Task: estimate the MGGAC result for CeFeGe₂ (No. 63) (with the lattice vectors of CeFeSi₂).
Answer: calculated electronic band gap 0.00 eV

Task: estimate the HSE06+D3 result for C₂H₆Cl₅SeTa (No. 36) (under 2 GPa pressure).
Answer: calculated electronic band gap 3.19 eV

Task: estimate the HSE12s result for MoNb₁₁ (No. 71).
Answer: calculated electronic band gap 0.00 eV

Task: estimate the r²SCAN+rVV10 result for SrCaMg2Ag4 (Pmm2).
Answer: calculated electronic band gap 0.00 eV

Q: What does r2SCAN give for CMgSc₂Sn (No. 123)?
A: The calculated electronic band gap is 0.00 eV.

Task: estimate the HSE06+D3 result for COTe (No. 160) (under 0.5 GPa pressure).
Answer: calculated electronic band gap 3.72 eV

Q: What does r²SCAN+D3(BJ) give for C₁₂H₈AgN₅O₃ (No. 5) (under 6 GPa pressure)?
A: The calculated electronic band gap is 1.55 eV.

Task: estimate the HSEsol result for AgAuFe₄Y₆ (No. 139) (remark: doubtful: it relaxed to a cell whose proportions differ from the given one's by over 8%).
Answer: calculated electronic band gap 0.00 eV

Q: What does r2SCAN give for CGeSi₂ (No. 8) ((001)-plane biaxial strain: +1.5%)?
A: The calculated electronic band gap is 0.00 eV.

Q: What does PBEsol give for ordered Hg₀.₂Zn₀.₈Te (No. 160) (+2% strain along [0001], no Poisson relaxation)?
A: The calculated electronic band gap is 0.29 eV.

Q: What does HISS give for FePdSe₄ (No. 14)?
A: The calculated electronic band gap is 0.00 eV.

Q: What does PBEsol give for PdV (No. 123) (with the lattice vectors of VAu)?
A: The calculated electronic band gap is 0.00 eV.

Q: What does LDA give for La₂O₂Sc (No. 139) (remark: doubtful: it relaxed to a cell whose proportions differ from the given one's by over 8%)?
A: The calculated electronic band gap is 0.00 eV.

Q: What does r2SCAN give for Pt₃Sc₄Zn (No. 123) ((001)-plane biaxial strain: +0.8%)?
A: The calculated electronic band gap is 0.00 eV.

Q: What does PBEsol give for Be₂CdMgS₄ (No. 156)?
A: The calculated electronic band gap is 2.07 eV.

Task: estimate the HSE06 result for NbAu2 (P6/mmm) (-1.5% biaxial strain in the (11-20) plane).
Answer: calculated electronic band gap 0.00 eV

Q: What does PBEsol give for Y2ScInN4 (Cmmm)?
A: The calculated electronic band gap is 0.75 eV.

Task: estimate the r2SCAN result for AlC₃Cr₂Zr₂ (No. 194).
Answer: calculated electronic band gap 0.00 eV

Q: What does r2SCAN give for Ag₂Co₂In₃Sb₃ (No. 156) (under 2 GPa pressure)?
A: The calculated electronic band gap is 0.00 eV.

Q: What does evGW0@r²SCAN give for Ge₂Si₇Sn₅ (No. 160) (under 4 GPa pressure)?
A: The calculated electronic band gap is 0.63 eV.

Q: What does r2SCAN give for GaNiTa (No. 189) ((0001)-plane biaxial strain: +1%)?
A: The calculated electronic band gap is 0.00 eV.

Q: What does HSE06 give for HfPtS₈TiZr (No. 10)?
A: The calculated electronic band gap is 1.06 eV.

Q: What does HSE06 give for Cd8Te3Se5 (Cm)?
A: The calculated electronic band gap is 1.22 eV.

Task: estimate the HSE06 result for Cu2B2S3Se (Pc).
Answer: calculated electronic band gap 2.57 eV

Task: estimate the SCAN+rVV10 result for Fe2CoNi (P4/mmm) (on the lattice of Fe2NiPt).
Answer: calculated electronic band gap 0.00 eV

Task: estimate the HSE06 result for Ag₂PdTe (No. 63).
Answer: calculated electronic band gap 0.00 eV

When C18H12 (C2/c) at ambient pressure is measured, the optical gap is 3.3 eV (20 K, transmission EELS).
Task: estimate the r²SCAN+D3(BJ) result for C18H12 (C2/c) (at 1 GPa).
Answer: calculated electronic band gap 2.41 eV

Q: What does RS-DDH give for Ag3TlTiS4 (P-43m)?
A: The calculated electronic band gap is 2.66 eV.

Q: What does r2SCAN give for LiZrCoSi (P4/nmm)?
A: The calculated electronic band gap is 0.00 eV.

Experiment gives CdTiO3 (phase not stated) a band gap of 2.8 eV.
Task: estimate the r2SCAN result for CdTiO3 (I4/mcm).
Answer: calculated electronic band gap 2.30 eV

Q: What does rev-vdW-DF2 give for Ni2O3 (R-3m) (at 4.5 GPa)?
A: The calculated electronic band gap is 0.00 eV.

As measured, unstrained UMn2Ge2 (I4/mmm) has a band gap of 0 eV (a metal, no gap).
Task: estimate the PBEsol result for UMn2Ge2 (I4/mmm) (+3.6% biaxial strain in the (001) plane, other dimensions held).
Answer: calculated electronic band gap 0.00 eV